First-principles data

Formula, Space group, Case, Method, Result, experiment
L12 Fe3Pt, #221, -, DFT-PBEsol, lattice parameter along the a axis 3.689 Å; D_calc 11.99 g cm⁻³; ⟨dNN⟩ 2.609 Å; shortest interatomic distance 2.609 Å, a = 3.73 Å (L1_2 cubic)
Bi1 Sb1 Se2 Te1, #160, "two-dimensional structure, 1 layer", DFT-HSE06, theoretical smallest valence-to-conduction band gap at the same k-point 1.718 eV, "bulk Bi1 Sb1 Se2 Te1 (tetradymite solid solution, R-3m): band gap 0.3 eV (77 K, scanning tunneling spectroscopy)"
ScAuGe, P63mc, "(11-20) surface, 4.3 Å film", DFT-PBEsol, ⟨dNN⟩ 2.679 Å; distance between the top and bottom atomic planes of the slab 2.545 Å; shortest interatomic distance 2.633 Å, -
Ga3PAsSb, Cm, -, PET-OMAD-S (machine-learned potential), heat of formation -0.3 eV/atom, -
Pb1 Si1 Zr2, #31, -, MACE-MPA-0 (machine-learned potential), volume per atom 21 Å³ per atom, -
In2 Se1 Te1, #160, -, PET-OMAD-S+D3(BJ) (machine-learned potential), G_Hill 15.60 GPa; Hill-averaged Young's modulus 40.47 GPa; elastic stiffness coefficient c11 60.96 GPa; elastic stiffness coefficient c12 22.48 GPa; elastic stiffness coefficient c13 18.14 GPa; elastic stiffness coefficient c33 59.44 GPa, -
Cu1 Na1 Se1, #67, under +0.8% of biaxial strain in the (110) plane, r2SCAN+D4, theoretical maximum bandgap in the neighbourhood of the Fermi energy 0.471 eV; theoretical occupied-unoccupied gap 0.471 eV, -
Na1 Nb1 O3 (11-20) surface, #161, 11.0 Å film, HSE06@PBE, theoretical bandgap energy 4.4 eV, bulk Na1 Nb1 O3 (Pbcm): band gap 3.48 eV